Ba4 Co4 Gd2 O15 Sr2 (Cc, no. 9) by r²SCAN+U => mean atomic volume 14.8 Å³/atom
Ni1 P1 Sr1 (P-6m2, no. 187), neutral vacancy on the nickel sublattice, nickel-rich environment by r²SCAN => defect formation enthalpy ΔHf 0.71 eV
Cu3 O12 V4 Y1 (Im-3, no. 204), neutral vacancy on the oxygen sublattice by r²SCAN => total magnetic moment difference (cell with one vacancy minus perfect cell) 2 μB
zincblende MgS by r²SCAN+rVV10 => magnetization M 0.00 Bohr magnetons per atom
C3 Hf2 Nb2(10-14) (R-3m, no. 166) by r²SCAN => electron work function 3.31 eV
Cr1 In1 O3 (R3c, no. 161) by r²SCAN+rVV10 => ΔEf -2.15 eV atom⁻¹
Se2 Ta5 (I4/mmm, no. 139) by vdW-DF3-opt2 => magnetization M 0.00 Bohr magnetons per atom
Er3 P4 Rh7 (C2/m, no. 12) by r²SCAN => ΔEf -1.20 eV atom⁻¹
La1 Zn5 (P6/mmm, no. 191) by r²SCAN+rVV10 => mean atomic volume 17.6 Å³/atom [experiment: volume 18.36 Å³/atom (296 K, diffraction)]
Fe1 O6 V2 (P-1, no. 2) by r²SCAN+U => mean atomic volume 11.2 Å³/atom
Sb1 Sc3 (Cmcm, no. 63) by r²SCAN+rVV10 (remark: the magnetic order is undecided) => largest atomic magnetic moment 0.28 μB, spontaneous magnetization 0.12 T, absolute value of the spin polarization at EF 24 %, energy advantage of parallel spin alignment over the best alternative arrangement 0.4 meV per magnetic atom
B4 Th1 (P4/mbm, no. 127) by r²SCAN => modulus of rigidity 187 GPa, modulus of elasticity in tension 431 GPa [experiment: Young's modulus 148 GPa (B4 Th1 type)]
orthorhombic Ni3(AsO4)2 by r²SCAN+U+rVV10 => mean atomic volume 10.4 Å³/atom [experiment: volume 10.51 Å³/atom (diffraction)]
Ag1 Al8 (I4/mmm, no. 139) by r²SCAN => bulk modulus K 94 GPa
Ga1 Pd1 Sm1 (Pnma, no. 62) by r²SCAN => crystal density 8.90 g/cc, decomposition energy ΔEd (compound minus competing phases) -32 meV per atom, DOS at the Fermi level 0.56 per eV per atom
C2 Ta1 Ti2 (C2/c, no. 15) by PBEsol => bulk modulus K 205 GPa